InGaP2 [Pmn21], -1.5% biaxial strain in the (001) plane by optB88-vdW -> computed band gap 0.72 eV; vs experiment: unstrained Ga0.5In0.5P (alloy, F-43m): band gap 1.9 eV (298 K, direct, random alloy (disordered Ga/In))
AuLi2AsTe4 [P-42m], -0.8% biaxial strain in the (110) plane by revPBE -> computed band gap 0.00 eV
Ga3AlN4 [P3m1], -0.5% biaxial strain in the (0001) plane by DFT (PBEsol) -> computed band gap 2.59 eV; vs experiment: Al0.25Ga0.75N (alloy): optical gap 4.2 eV (film, nanostructure, 10 K, approximate absorption edge, waveguide layer in GaN quantum dot heterostructure, photoluminescence excitation)
MgZn3O4 [P3m1], -0.5% biaxial strain in the (0001) plane by HSE06@PBE -> computed band gap 2.88 eV; vs experiment: Mg0.25Zn0.75O (alloy, wurtzite, P63mc): band gap 3.8 eV (film, 300 K, optical absorption)
Nb2Cd3Sb4 [P-43m] by r2SCAN meta-GGA -> computed band gap 0.00 eV
ZrGeSiO6 [P2], on the lattice of TiGeSiO6 by HSE06 hybrid DFT -> computed band gap 6.55 eV
HfTaN2 [Pmmn] by DFT (PBE) -> computed band gap 0.00 eV
Mo3S5Te, 2D sheet by HSE06 hybrid DFT -> computed band gap 2.18 eV
Cu2O [Pn-3m] by GW (G0W0@PBE) -> computed band gap 1.25 eV; vs experiment: band gap 2.0 eV (0 K)
manganese(II) chloride [C2/m] by r2SCAN+rVV10 -> computed band gap 3.04 eV
PbGeSiN4 [I212121], on the lattice of SnGeSiN4 by DFT (PBEsol) -> computed band gap 0.82 eV
Ba2ZnSb2 [Ibam], -0.5% biaxial strain in the (001) plane by DFT (PBEsol) -> computed band gap 0.23 eV
willemite-II Si3N4 [I-43d] by HSE06@PBE -> computed band gap 5.56 eV; vs experiment: Si3N4 (amorphous): band gap 5.0 eV (stoichiometric)
Nb3AlCN3 [Pmm2] by r2SCAN meta-GGA -> computed band gap 0.00 eV
LiAgP2S6 [C2], -0.5% biaxial strain in the (010) plane by GLLB-SC -> computed band gap 2.49 eV
HfO2 [P42/nmc], -2% biaxial strain in the (001) plane by HSE06@PBE -> computed band gap 6.42 eV; vs experiment: unstrained HfO2 (monoclinic, P21/c): band gap 5.7 eV